1. PbZnSe2 (space group P4/mmm): MS-B86bl computed E_g 0.00 eV
2. trigonal Rb2CuNiCl6 (space group P-3m1, No. 164), biaxially strained by +2% in the (0001) plane: PBEsol (remark: doubtful: the average over energy may be far from the value at the Fermi level itself, and can even change the other way) DOS within ~0.2 eV of E_F 0.788 states/eV per atom
3. moganite (silica), +1.5% [100] uniaxial strain: r2SCAN hole eff. mass (directional harmonic avg.) 3.120 m_0, E_strain 0.454 meV per atom, uniaxial normal stress (compression negative) 1.201 GPa
4. NbGeO4 (space group I-4): r2SCAN+D3(BJ)-ATM cell volume per atom 20.8 Å3/atom
5. monoclinic tantalum diarsenide (space group C2/m, No. 12), +1.5% [010]/[001] shear strain: AK13 589 nm reflectivity 47.66 %, RI at 589 nm 4.703, extinction coefficient k at 589 nm 1.847, RI at 193 nm 1.706, extinction coefficient k at 193 nm 2.764
6. hexagonal europium(III) fluoride (space group P63/m, No. 176): HSE06 maximum atom-resolved spin moment 5.874 Bohr magnetons
7. monoclinic C2MgN2Se2 (space group P21/c, No. 14), external pressure of 4.5 GPa: rVV10 (remark: doubtful) effective mass of electrons 1.21 m_0
8. hexagonal Ti2PSn (space group P63/mmc, No. 194): r2SCAN enthalpy of formation -0.86 eV per atom
9. Ag2Al2STe3 (space group P1), P1 order with 50% unlike pairs: HSE06 computed E_g 2.14 eV
10. triclinic Pb3HgS4 (space group P1, No. 1): PET-OMAD-S (machine-learned potential) bulk elastic modulus 41 GPa
11. trigonal Y2Pt4PbGa (space group P-3m1, No. 164): M06-SX DOS within ~0.2 eV of E_F 0.398 states/eV per atom
12. trigonal TiSnTaTe6 (space group P3m1, No. 156): LDA computed E_g 0.00 eV
13. tetragonal TiPd3 (space group I4/mmm, No. 139), with the lattice vectors of VPd3: AM05 DOS within ~0.2 eV of E_F 0.528 states/eV per atom, average Fermi velocity 3.544 10⁵ m/s
14. monoclinic K2SnSeTe (space group P21/m, No. 11), +0.75% [010] uniaxial strain: r2SCANh computed minimum direct band gap 1.683 eV
15. Hf3RhFe2Al3 (space group P-62m): MACE-MPA-0 (machine-learned potential) lowest zone-center optical phonon frequency (negative if imaginary) 67.50 1/cm
16. alpha-silver gallium oxide (space group R-3m, No. 166): PET-OMat-S (machine-learned potential) cell volume per atom 12.5 Å3/atom [expt.: AgGaO2 (Pna21): volume = 13.59 Å³/atom (293 K, diffraction)]
17. monoclinic NiSbSe4 (space group C2/m, No. 12): rVV10 cell volume per atom 23.3 Å3/atom
18. trigonal CoCu2 (space group P-3m1, No. 164), (0001) in-plane biaxial strain of +3%, no out-of-plane cell relaxation: mBEEF (remark: doubtful: the run may have ended in a false, metastable or unconverged electronic or spin state) DOS within ~0.2 eV of E_F 0.642 states/eV per atom, average Fermi velocity 4.460 10⁵ m/s, spin polarisation in the vicinity of the Fermi level -53.01 %, maximum atom-resolved spin moment 1.767 Bohr magnetons
19. CoAgCu6 (space group P2/m): PBEsol+DMFT computed E_g 0.00 eV
20. orthorhombic K2TlPO4 (space group Imm2, No. 44), (001) in-plane biaxial strain of +1.5%, no out-of-plane cell relaxation: r2SCAN+D3(BJ) (remark: doubtful) hole eff. mass (directional harmonic avg.) 1.549 m_0
21. C4H9Cl2F3O3PSeSb (space group P21/c), on the lattice of C4H9Cl2F3O3PSSb: vdW-DF-cx hole eff. mass (directional harmonic avg.) 3.252 m_0
22. monoclinic Sr2CaGa2As4 (space group C2/m, No. 12), biaxially strained by -2.4% in the (001) plane: r2SCAN (remark: doubtful: the gap is so narrow that the bands may be crossed or inverted) computed E_g 0.11 eV
23. Ca2LaAg2Al7 (space group R-3m): AM05 (remark: doubtful: it includes the strain energy of another functional's geometry) enthalpy of formation -0.37 eV per atom
24. Cd2HgS2Te (space group I-4m2): PBEsol a 4.314 Å, lattice parameter c 18.04 Å, theoretical density 6.104 g/cm^3, mean nearest-neighbor separation 2.594 Å
25. Mg2Pt4B (space group Cmmm), at 3 GPa: SCAN DOS within ~0.2 eV of E_F 0.292 states/eV per atom
26. tetragonal ScIn2AlN4 (space group P4/mmm, No. 123): AK13 effective mass of electrons 0.17 m_0
27. tetragonal BaSrAu2S2F2 (space group P4mm, No. 99): r2SCAN (remark: without LO-TO splitting) highest optical phonon frequency at Γ 296 1/cm
28. tetragonal Fe5NiSi2 (space group P-4m2, No. 115): r2SCAN total magnetic moment per atom 1.46 μ_B/atom
29. Zn4GeSTe4 (space group I4mm): PBEsol DOS within ~0.2 eV of E_F 0.320 states/eV per atom
30. tetragonal LaCoPtSi2 (space group P4/nmm, No. 129), without spin polarization: PBEsol DOS within ~0.2 eV of E_F 0.704 states/eV per atom, energy relative to the ferromagnetically initialized state 20.14 meV per Co atom
31. rhombohedral Hf3VO8 (space group R-3m, No. 166): r2SCAN enthalpy of formation -3.44 eV per atom
32. scheelite lutetium niobate: HSE06 cell volume per atom 11.9 Å3/atom